Calculated properties

Within WC, MnHgSe₂ (space group R-3m, No. 166) is found to have a magnetization M of 0.66 μB per atom.
CaVZnF₆ (space group P312, No. 149) (+3.6% biaxial strain in the (0001) plane) was studied in CAM-B3LYP, where its magnetization M equals 0.33 μB per atom.
Within HISS, Ni₉CdIn₂ (space group P-3m1, No. 164) (remark: doubtful: the cell isn't fully relaxed) is found to have a magnetization M of 0.72 μB per atom.
Within r²SCAN, TaCuCo₄ (space group F-43m, No. 216) is found to have a magnetization M of 0.93 μB per atom.
Within rev-vdW-DF2, Fe₃N₂ (space group I4/mmm, No. 139) (-0.75% uniaxial strain along [100]) (remark: not the ground state) is found to have a magnetization M of 0.00 μB per atom.
Within r2SCAN+rVV10, Co₇Ga (space group Fm-3m, No. 225) is found to have a magnetization M of 1.48 μB per atom.
TiFePt₂ (space group Fmmm, No. 69) was studied in PBEsol+SOC, where its magnetization M equals 0.61 μB per atom.
Zr₂TiVN₄ (space group I4/mmm, No. 139) (on the lattice of Zr2TiNbN4) was studied in r²SCAN (remark: doubtful), where its magnetization M equals 0.20 μB per atom.
NaFePb₂O₆ (space group R3, No. 146) was studied in rev-vdW-DF2+U, where its magnetization M equals 0.30 μB per atom.
GdNbO₄ (space group I4₁/amd, No. 141) (on the lattice of GdVO4) was studied in PBE0, where its magnetization M equals 1.17 μB per atom.
PtCo₃Ge₂ (space group P4mm, No. 99) was studied in TM, where its magnetization M equals 0.45 μB per atom.
Co2Pt8ZnCd (space group I4/mmm) (at 15 GPa) was studied in PBEsol, where its magnetization M equals 0.43 μB per atom.
Cr₆MnCoSn₄ (space group I4mm, No. 107) was studied in N12 (remark: doubtful), where its magnetization M equals 0.03 μB per atom.
Within AM05, Mn₄Ni₄BiSb₃ (space group P-43m, No. 215) is found to have a magnetization M of 1.33 μB per atom.
Within AM05, FeCo₂Ga₃ (space group P4/mmm, No. 123) is found to have a magnetization M of 0.03 μB per atom.
Within PBEsol, Li₃GdAs₂ (space group P-3m1, No. 164) is found to have a magnetization M of 1.17 μB per atom.
Ca₄Al₃CoO₁₀ (space group C2, No. 5) was studied in PBEsol, where its magnetization M equals 0.11 μB per atom.
Re₂MoS₅Te (space group P3m1, No. 156) was studied in HISS, where its magnetization M equals 0.17 μB per atom.
MnAl₄ (space group Im-3m, No. 229) (on the lattice of MnGa4) was studied in HSE06, where its magnetization M equals 0.00 μB per atom.
BeMn4Se2Te3 (space group Cm) (on the lattice of BeCd4Se2Te3) was studied in PBEsol, where its magnetization M equals 2.00 μB per atom.
Within PBEsol, MnCo2Al (space group Fm-3m) is found to have a magnetization M of 1.00 μB per atom. In the lab, MnCo2Al (Fm-3m) shows a saturation moment per atom of 0.99 μB (polycrystal, 5 K, SQUID magnetometry).
Within r2SCAN+D3(BJ)-ATM, Cs3CuF6 (space group P-1) is found to have a magnetization M of 0.20 μB per atom.
Ti₂PdAu (space group Fm-3m, No. 225) (on the lattice of Sc2PdAu) was studied in TM, where its magnetization M equals 0.57 μB per atom.
HfCo3Zn2 (space group P4/mmm) was studied in optB88-vdW, where its magnetization M equals 0.00 μB per atom.